According to PBEsol+D3(BJ), a two-dimensional structure of indium(II) telluride (R3m, rhombohedral) (2 monolayers) has a calculated bandgap of 0.9 eV. As measured, InTe (P63/mmc) has a band gap of 1.8 eV (film, 2 layers, scanning tunnelling spectroscopy).
According to WC, Sr$_{2}$Br$_{2}$ClI (P3m1, trigonal) has a calculated bandgap of 3.1 eV.